Simulation summary

* MoVSe4 (P-6m2): rev-vdW-DF2 maximum local spin moment 0.834 μB
* orthorhombic KRb3Ni2O4 (No. 38), biaxial ε∥ = +1.2%, (001) plane: HSE06 maximum local spin moment 1.414 μB
* rhombohedral CrTiCN (No. 160), biaxial ε∥ = -1%, (0001) plane: optB88-vdW (remark: doubtful) maximum local spin moment 1.518 μB
* tetragonal Rb3CrBr6 (No. 139): LDA+U maximum local spin moment 3.100 μB
* orthorhombic HfNbTi2O8 (No. 35): r2SCAN+D3(BJ)-ATM maximum local spin moment 0.307 μB
* cubic CoAl2O4 (cobalt aluminate) (No. 227), fixed CoNi2O4 cell: HSE06 maximum local spin moment 2.520 μB [lab value: unstrained CoAl2O4 (spinel, Fd-3m): ordered moment = 2.4 μB (powder, for Co, 1.6 K, zero-field 59Co NMR with measured hyperfine coupling)]
* tetragonal BaEu2Rh4Ge16 (No. 139): PBE+U maximum local spin moment 6.730 μB
* rhombohedral Ba3IrMn2O9 (No. 160), biaxial ε∥ = -1.5%, (0001) plane: PBEsol maximum local spin moment 2.208 μB, strain energy 5.044 meV atom⁻¹, mean in-plane normal stress in the tension-positive convention -4.108 GPa